First-principles data

r²SCAN0 run on honeycomb Li2IrO3 (remark: in its own antiferromagnetic order) finished: magnetic moment = 0.00 μ_B/atom
DFT (PBE) run on CrP4 in C2/c finished: magnetic moment = 0.00 μ_B/atom
r2SCAN meta-GGA run on CuAu-type NbIr finished: G_iso = 109 GPa, Young's modulus (isotropic average) = 290 GPa, isotropic Poisson's ratio = 0.325, second-order elastic constant C11 = 452 GPa, second-order elastic constant C12 = 153 GPa, second-order elastic constant C13 = 202 GPa; vs expt.: Young's modulus = 268 GPa (L1_0)
revTPSS run on Ba(IO3)2·H2O in C2/c finished: formation energy = -1.01 eV atom⁻¹; vs expt.: formation enthalpy = -1337 kJ/mol for Ba(IO3)2(H2O) (monoclinic, 298 K)
HSE06 hybrid DFT run on cementite-type Pd3Si finished: a = 5.846 Å, cell parameter along the b axis = 7.559 Å, cell length c = 5.235 Å; vs expt.: a = 5.735, b = 7.555, c = 5.26 Å (diffraction, on the paper's own axes)
BLYP run on delafossite CuAlO2 in R-3m finished: ε_∞ = 5.25; vs expt.: electronic permittivity = 3.6 (single crystal, along c, refractive index from interference fringes)
PBE+D3 run on Li2CdGeS4 in Pmn2_1 finished: theoretical minimum direct band gap = 2.39 eV; vs expt.: band gap = 3.15 eV
r²SCAN+D3 run on rock-salt LiH (remark: of the electrons alone, at long wavelengths) finished: real part of the refractive index = 1.99, birefringence δ = 0.000; vs expt.: refractive index = 1.9847 (at 589.2 nm, 298 K, prism refraction)
vdW-DF-cx run on C15 HoIr2 finished: formation energy = -0.83 eV atom⁻¹
PBE+D3 run on zinc-blende InP in F-43m finished: a = 5.893 Å; vs expt.: a = 5.86 Å (zinc blende, powder XRD)
r²SCANh run on layered LiCoO2 in R-3m finished: formation energy = -1.81 eV atom⁻¹; vs expt.: formation enthalpy = -679.6 kJ/mol (powder, 300 K)
r²SCANh run on Li2ZnGe in F-43m, on the r2SCAN structure finished: theoretical band-gap energy = 0.61 eV
r2SCAN meta-GGA run on Ba2V2Te2O11 in P2_1/m finished: a = 7.525 Å, cell parameter along the b axis = 7.684 Å, cell length c = 9.629 Å, interaxial angle β = 93.81 degrees
BEEF-vdW run on CeB6 in Pm-3m finished: bulk modulus B = 166 GPa; vs expt.: bulk modulus = 167 GPa (simple cubic hexaboride, powder, 15 K, synchrotron x-ray diffraction)
r²SCAN+D4 run on AlB2-type NbB2 in P6/mmm finished: average volume per atom = 9.2 Å³ per atom
r²SCAN+rVV10 run on hcp Re in P63/mmc finished: G_iso = 185 GPa, Young's modulus (isotropic average) = 481 GPa, isotropic Poisson's ratio = 0.300, second-order elastic constant C11 = 669 GPa, second-order elastic constant C12 = 305 GPa, second-order elastic constant C13 = 233 GPa; vs expt.: shear modulus = 176 GPa (polycrystal, 293 K), Young's modulus = 461 GPa (hcp, 298 K, approximate), Poisson's ratio = 0.26 (hexagonal, polycrystal, derived from measured elastic moduli), C11 = 644.5 GPa (hexagonal, single crystal, 293 K, ultrasonic), C12 = 275.3 GPa (hexagonal, single crystal, 298 K), C13 = 195.9 GPa (hexagonal, single crystal, 293 K, ultrasonic)